Formula & Symmetry & System & Method & Remark & Result & measured \\
\hline
pyrite-type iridium ditelluride & - & - & r2SCAN+rVV10 & - & V/N 23 Å3/atom & IrTe2 (C2): volume 23.77 Å³/atom (100 K, diffraction) \\
double perovskite strontium aluminum niobate & - & wavelength: 193 & HSE06 with independent particles, at long wavelengths & - & static refractive index (HSE06, independent-particle approximation) 2.00; static birefringence Δn (HSE06, IPA) 0.000 & - \\
Al2 Ge2 Tb1 & P-3m1 & - & r2SCAN meta-GGA & 4f moments left out & magnetic moment 0.0 μB per atom & - \\
Ni3 O16 Zn10(10-1) & C2/m & NM calculation & r2SCAN meta-GGA & may be polar & surface energy γ 1.2 J m⁻² & - \\
Al1 Na1 Te3 & Pnma & - & r2SCAN+rVV10 & - & bulk modulus K 23 GPa & - \\
Cd1 La6 Y1 & I-42m & - & r2SCAN meta-GGA & - & V/N 34 Å3/atom & - \\
Al1 Ca1 F7 Mn1 & P2/m & - & r2SCAN+U & - & E_f -3.7 eV/atom & - \\
tetragonal inverse spinel magnesium orthostannate & - & - & r2SCAN meta-GGA & - & V/N 12 Å3/atom & - \\
Al1 Os2 Ti1(221) & P4/mmm & - & r2SCAN meta-GGA & - & vacuum work function 4.5 eV & - \\
Cs3 Ni1 O3 & P-1 & element: Ni & PBEsol+U+V & - & mean linear-response U 7.31 eV; average intersite interaction V with the ligands from linear-response theory 1.51 eV; d character of the VBM (PBEsol+U+V) 10 % & - \\
Rb3Mo2N5 & R-3c & no spin & HSE06 hybrid DFT & - & calculated smallest direct band-gap energy E_g,dir 2.23 eV; density 3.74 g/cm^3 & - \\
B1 N1 Sc3 & R-3m & - & r2SCAN meta-GGA & - & density 3.49 g/cm^3; energy above the convex hull of competing phases 44 meV per atom; cohesive energy E_c 5.72 eV/atom; Fermi-level density of states 0.48 per eV per atom & - \\
Al1 Be4 Pt1 & R-3m & - & r2SCAN meta-GGA & - & resistivity ρ at 300 K 11 μΩ cm & - \\
CaIn4Te3 & I4/mcm & - & HSEsol & - & magnetic moment 0.0 μB per atom & - \\
F11 Nb2 O13 Ta6 & C2/m & - & DFT (PBEsol) & - & G-modulus 71 GPa; Young's modulus E 184 GPa & - \\
TiTc2Sb & Fm-3m & - & DFT (PBEsol) & - & V/N 15 Å3/atom & - \\
Bi1 Co2 K1 Sb2 Ta2 & P3m1 & - & r2SCAN meta-GGA & - & V/N 23 Å3/atom & - \\
Be5ZnAs2Se3 & Imm2 & - & TASK & - & calculated energy difference ΔE_g between the smallest direct and fundamental band gaps in TASK 0.03 eV & - \\
Al3 Si2 & Pmma & - & DFT (PBEsol) & - & G-modulus 39 GPa; Young's modulus E 101 GPa & - \\
KBaHfTaO6 & F-43m & - & DD-RSH-CAM with spin-orbit coupling & - & calculated energy gap 5.4 eV & - \\
Cs1 Nb1 Te4 W1 & Pbcm & temperature: 600, bands: hse06, carriers: holes, doping: 19 & strained cells' stresses (r2SCAN) & - & P-wave modulus (AMSET input) 56 GPa & - \\
Be2 Ge3 O8 & Pmn2₁ & - & r2SCAN meta-GGA & - & density 5.41 g/cm^3; energy above the convex hull of competing phases 44 meV per atom; cohesive energy E_c 5.37 eV/atom & - \\
Hg2 Mg1 & P6₂22 & pH: 7 & a Pourbaix diagram (r2SCAN, with tabulated energies of ions and oxides) & - & energy above the Pourbaix hull at pH = 7 and E = 1.23 V 2.60 eV/atom; fraction of atoms, not counting oxygen and hydrogen, that pass into solution or the gas phase at pH 7 and a potential of 1.23 V 100 %; volume ratio of oxygen-containing solid products to the parent phase at pH 7 and 1.23 V 0.0 & - \\
B2 Ba1 Os1 Re1 & I-4m2 & - & r2SCAN, with independent particles & - & 248 nm k value of the film 1.56; real part of the film's complex refractive index at 248 nm 2.48 & - \\
Ge3 Y1(101) & Cmcm & - & r2SCAN+rVV10 & - & surface energy γ 1.2 J m⁻² & - \\
GaHf3N2 & P63/mmc & - & r2SCAN+rVV10 & - & magnetic moment 0.0 μB per atom & - \\
Ge4 La3 N11 Ti2 & P4bm & - & HSE06 hybrid DFT & - & calculated smallest direct band-gap energy E_g,dir 3.72 eV; calculated band gap with SOC 3.65 eV; density 5.38 g/cm^3; energy above the convex hull of competing phases 20 meV per atom & - \\
Au2 Cr1 Fe1 O4 & R-3m & - & r2SCAN+U & - & calculated smallest direct band-gap energy E_g,dir 0.98 eV & - \\
Cs1 Ga3 Sb4 & C222 & - & r2SCAN+rVV10 & - & magnetic moment 0.0 μB per atom & - \\
Na12Sr4Cd4GeTe12 & I23 & - & r2SCAN meta-GGA & - & E_f -1.1 eV/atom & - \\
K1 Ni1 O2 & C2/m & - & HSE06 hybrid DFT & - & ω of the strongest Raman mode in HSE06 594 cm^-1; absolute Raman efficiency of the dominant line above 50 cm⁻¹ at the HSE06 level 638.4 10⁻⁹ per cm and steradian; HSE06-calculated total Raman efficiency S_tot for shifts above 50 cm⁻¹ without LO lines 740.7 10⁻⁹ per cm and steradian; fraction of the total integrated Raman intensity in the strongest peak (HSE06) 86 %; frequency of the highest optical mode at Γ calculated with the HSE06 hybrid functional, neglecting LO–TO splitting 619 cm^-1 & - \\
Al3 Cu1 Ni1 & P3m1 & - & r2SCAN meta-GGA & - & G-modulus 95 GPa; Young's modulus E 229 GPa & - \\